Calculated properties

tetragonal WO3 [No. 129], (110) biaxial strain, ε = -3% by LDA -> calculated smallest valence-to-conduction band gap at the same k-point 0.553 eV; vs expt.: unstrained WO3 (P21/c): smallest direct gap = 3.5 eV (direct optical gap, photoelectrochemical)
CoNi4Si10 [No. 87], at 5 gigapascals by r2SCAN -> volume 12 Å3/atom
W2SeTe3 [No. 164] by LDA (remark: doubtful: it includes the strain energy of another functional's geometry) -> formation enthalpy -0.2 eV per atom
Sr2HfTiO6 [No. 225], (001) biaxial strain, ε = -2% by PET-OMAD-S (machine-learned potential) -> volume 12 Å3/atom
SnF2 [No. 92], (110) biaxial strain, ε = +1% by PBE (remark: without LO-TO splitting) -> highest Γ-point phonon frequency 417 cm⁻¹
CdZn2S3 [No. 156], -3.6% [1-100] uniaxial strain by PBE -> volume 22 Å3/atom
Sc2AlN3 [No. 71] by MS2 -> harmonic mean of the directional hole effective masses 0.416 m_0
YCrO3 [No. 221], using the YTiO3 cell parameters by PBEsol -> mean nearest-neighbour distance 2.080 Å, mean distance d_avg of the 6 nearest atoms from the Cr site 1.921 Å
InAlO3 [No. 161] by PBE -> volume 11 Å3/atom
Al by r2SCAN -> D(E) averaged from about 0.2 eV below to about 0.2 eV above EF 0.356 states/eV per atom, mean Fermi speed 15.29 10⁵ m/s, isotropic shear modulus μ (Hill approximation) 44.50 GPa, Hill-averaged Young's modulus 115.2 GPa, C11 144.9 GPa, C12 67.06 GPa; vs expt.: shear modulus = 26 GPa (bulk), Young's modulus = 69 GPa (293 K), C11 = 107.3 GPa (fcc, single crystal, 298 K), C12 = 61 GPa (face-centred cubic, literature experiment)
HfZrSi2 [No. 26], +3.6% shear deformation between [001] and [010] by PBEsol -> D(E) averaged from about 0.2 eV below to about 0.2 eV above EF 0.258 states/eV per atom
TaSn3S7Se [No. 156] by rev-vdW-DF2 -> volume 23 Å3/atom
BiFeS3 [No. 160] by PBE -> D(E) averaged from about 0.2 eV below to about 0.2 eV above EF 0.669 states/eV per atom, spin polarisation near the Fermi level -53.48 %, highest spin moment of any atom 2.266 μ_B
VMoP2 [No. 156] by r2SCAN -> D(E) averaged from about 0.2 eV below to about 0.2 eV above EF 0.525 states/eV per atom
ZrTaGe2 [No. 123] by r2SCAN -> ρ_calc 9.110 g/cm³, mean nearest-neighbour distance 2.661 Å, unit-cell parameter a 3.781 Å, cell length c 5.322 Å, mean distance d_avg of the 6 nearest atoms from the Ge site 2.669 Å
FeSb [Cmcm], -0.8% biaxial strain in the (001) plane by LDA -> magnetic moment 0.0 μ_B/atom
tetragonal scheelite BiVO4 [No. 88], +0.75% [110] uniaxial strain by SevenNet-l3i5 (machine-learned potential) -> energy difference ΔE with respect to the unstrained lattice 0.296 meV/atom, uniaxial stress (+ tensile, − compressive) 0.966 GPa
InS [No. 221] by r2SCAN -> formation enthalpy -0.2 eV per atom; vs expt.: InS (Pnnm): formation enthalpy = -33 kcal/mol, or -0.716 eV/atom (298 K)
Ta3NbO10 [No. 6] by r2SCAN+D3(BJ) -> me* 0.67 m_0
Pt3SSe5 [P3m1] by PBE+D3(BJ) -> volume 19 Å3/atom
wurtzite InSb by PBE0 -> calculated band-gap energy 1.2 eV; vs expt.: InSb (zincblende, F-43m): band gap = 0.17 eV (300 K)
ZrS2 [No. 14] by PET-MAD-S 1.6+D3(BJ) (machine-learned potential) -> volume 21 Å3/atom
W3MoSi8 [C2/m], at 8 GPa by optB88-vdW -> volume 13 Å3/atom
Mo2RuN3 [No. 187] by PBEsol -> calculated band-gap energy 0.0 eV